Computed values

r2SCAN+rVV10 run on Ca3Th3Sb2Se6 in R3, No. 146 finished: volume per atom = 26.5 A^3/atom
r2SCAN run on Mg(OH)2·H2O in Cc finished: volume per atom = 8.1 A^3/atom
PBEsol run on Na2CuBe3P3 in P6_3mc, No. 186 finished: volume per atom = 15.7 A^3/atom
r2SCAN+U+rVV10 run on Fe2ReCl10 in C2/m, No. 12 finished: volume per atom = 23.6 A^3/atom
PBE run on TaSbO4 in Cmcm finished: volume per atom = 14.3 A^3/atom; vs experimental value: TaSbO4 (Pnna): volume 13.37 Å³/atom (diffraction)
r2SCAN+rVV10 run on Na5LiBi2 in R3m, No. 160 finished: volume per atom = 25.6 A^3/atom
r2SCAN run on Nb3Si2 in P4/mbm finished: volume per atom = 15.9 A^3/atom
r2SCAN+rVV10 run on Ta in Im-3m finished: volume per atom = 17.9 A^3/atom; vs experimental value: volume 18.06 Å³/atom (diffraction)
r2SCAN+rVV10 run on 3R-Ta2CS2 in R-3m finished: volume per atom = 15.8 A^3/atom
r2SCAN+rVV10 run on TiFeRu4Ge2 in I41/amd finished: volume per atom = 13.4 A^3/atom
r2SCAN run on GdNiAs in F-43m, No. 216 finished: volume per atom = 19.0 A^3/atom
r2SCAN run on Zr3Nb2Si4 in P4_12_12, No. 92 finished: volume per atom = 17.2 A^3/atom